First-principles data

1. rock-salt InN (Fm-3m), on the lattice of ScN: optB86b-vdW Voigt–Reuss–Hill shear modulus 139.6 GPa, E_Hill 361.3 GPa, stiffness matrix element C11 493.0 GPa, stiffness matrix element C12 191.3 GPa, stiffness matrix element C44 132.6 GPa
2. CuTaRuCo₅ (Pmm2): PBEsol electronic DOS in a window of about ±0.2 eV centered on the Fermi energy 1.228 states/eV per atom, spin polarisation of the electronic states near the Fermi level -44.25 %, largest local spin magnetic moment μ_spin 1.607 Bohr magnetons
3. ordered In₀.₇₅Ga₀.₂₅Se (P3m1): PBE+D3(BJ) cell volume per atom 28 Å^3/atom
4. InGaAlSb₃ (Cm): PBE+D3 cell volume per atom 32 Å^3/atom
5. B1 hafnium carbide, +3% biaxial strain parallel to (110): PBE density 11.98 g/cc, mean NN distance 2.347 Å, shortest Hf nearest-neighbour distance 2.347 Å, maximum first-shell Hf–neighbour separation r_max 2.398 Å, strain along the (110) plane normal -1.435 %; vs measured: unstrained HfC (Fm-3m): density = 12.7 g/cm³ (ceramic, 298 K)
6. half-Heusler TiFeSb: PBEsol magnetic moment 0.3 μ_B/atom
7. Ni₄MnAg₃ (I4/mmm): PBE heat of formation 0.2 eV atom⁻¹
8. scheelite-type silver pertechnetate (I4₁/a), ε_[001] = +1%, uniaxial: PBE cell volume per atom 15 Å^3/atom; vs measured: unstrained AgTcO4 (I41/a): volume = 13.84 Å³/atom (100 K, diffraction)
9. In₄Te₂SeS, free-standing 2D crystal, -0.75% uniaxial strain along the shortest lattice vector: PBE (remark: doubtful) VBM depth below vacuum 5.3 eV
10. MgGePBi (R3m): PBE heat of formation 0.0 eV atom⁻¹
11. NaCl-type zinc telluride: LDA (remark: without LO-TO splitting) top zone-centre optical mode 91 cm^-1; vs measured: ZnTe (zinc blende, F-43m): highest zone-centre phonon = 177 cm⁻¹ (single crystal, 300 K, off-resonance Raman)
12. ordered Ge₁.₅Si₁.₅N₄ (R3), -1.2% biaxial strain parallel to (0001): HSE06@PBE calculated direct band gap 4.629 eV
13. In5Al2N7 (C2), -0.8% biaxial strain in the (001) plane: GFN1-xTB (tight binding) cell volume per atom 16 Å^3/atom
14. Al₄C₂Ge (R3m), pressurized to 8 GPa: LDA electronic DOS in a window of about ±0.2 eV centered on the Fermi energy 0.366 states/eV per atom
15. FeCr₂S₂Se₂ (C2/m), +1.6% biaxial strain parallel to (001): PBE cell volume per atom 18 Å^3/atom
16. B1 aluminum antimonide: r2SCAN electronic DOS in a window of about ±0.4 eV centered on the Fermi energy 0.492 states/eV per atom